Computed values

With RS-DDH, we obtain for substitutional K on the Ra site in Ra2ZrSnO6 [Fm-3m, cubic] (substituted fraction x = 1/8) a computed widest gap near the Fermi level of 4.760 eV and a largest spin moment on one atom of 0.043 μB. Calculations on substitutional Si on the Tl site (6-fold site) in Nb2Tl5S4Cl9 [Immm, orthorhombic] (substituted fraction x = 1/10) with DD-r2SCANH yield a computed widest gap near the Fermi level of 2.331 eV, a computed gap between filled and empty levels of 2.331 eV, a net spin moment of the cell of 1 μB and a largest spin moment on one atom of 0.247 μB. Calculations on a sheet of AcPtI with HSE06 yield a computed widest gap near the Fermi level of 1.008 eV and a computed gap between filled and empty levels of 1.008 eV. Calculations on SrCaTi2O6 [Pmc2_1, orthorhombic] with GW (G₀W₀@PBEsol) yield a computed widest gap near the Fermi level of 4.156 eV and a computed gap between filled and empty levels of 4.156 eV. With HSE06, we obtain for Y2C3N6 [C2/m] a computed widest gap near the Fermi level of 3.606 eV and a computed gap between filled and empty levels of 3.606 eV. Calculations on substitutional Sn on the Al site in Ga3AlPAs3 [Pc, monoclinic] (substituted fraction x = 1/4) with HSE06 yield a computed widest gap near the Fermi level of 0.229 eV and a computed gap between filled and empty levels of 0.000 eV. In the lab, GaS (3-layer polytype, R-3m) shows a band gap of 2.55 eV (film, room-temperature photoluminescence). Calculations on gallium monosulfide (GaS) [R-3m, rhombohedral] with DSH yield a computed widest gap near the Fermi level of 2.955 eV and a computed gap between filled and empty levels of 2.955 eV. With HISS, we obtain for substitutional As on the N site (site 4 of 4) in YSc6N7 [Immm, orthorhombic] (substituted fraction x = 1/14) a computed widest gap near the Fermi level of 0.889 eV and a computed gap between filled and empty levels of 0.889 eV. With TM, we obtain for a neutral Sr monovacancy in strontium monofluorophosphate (SrPO3F) [P2_1/c, monoclinic] (supercell size: 24 atoms) a computed widest gap near the Fermi level of 5.365 eV and a computed gap between filled and empty levels of 0.000 eV. With DD-r2SCANH+SOC, we obtain for a neutral Se interstitial in Pb5S3SeTe [Imm2] (30-atom cell) a computed widest gap near the Fermi level of 0.539 eV and a computed gap between filled and empty levels of 0.539 eV. With r2SCAN+rVV10+SOC, we obtain for Cu6TaNbSe8 [F-43m] a computed widest gap near the Fermi level of 1.573 eV and a computed gap between filled and empty levels of 1.573 eV. Calculations on K2Zn3O4 [C2/c, monoclinic] with HSE06 yield a computed widest gap near the Fermi level of 3.114 eV and a computed gap between filled and empty levels of 3.114 eV. With r2SCAN0, we obtain for substitutional Ag on the Li site (next to 6 Cl) in Li4Cl3Br [Pm-3m, cubic] (substituted fraction x = 1/16) a computed widest gap near the Fermi level of 6.945 eV and a computed gap between filled and empty levels of 6.945 eV. With r2SCANh, we obtain for CdSn5Se6 [C2/m] a computed widest gap near the Fermi level of 0.598 eV and a computed gap between filled and empty levels of 0.598 eV. Calculations on substitutional Cl on the S site (site 1 of 2) in Pt2S2SeTe [P2_1/m, monoclinic] (substituted fraction x = 1/8) with HSE06+D3(BJ) yield a computed widest gap near the Fermi level of 0.318 eV and a computed gap between filled and empty levels of 0.000 eV. Calculations on CsSnSb [P3m1, trigonal] with PBEsol yield a computed widest gap near the Fermi level of 0.356 eV and a computed gap between filled and empty levels of 0.356 eV.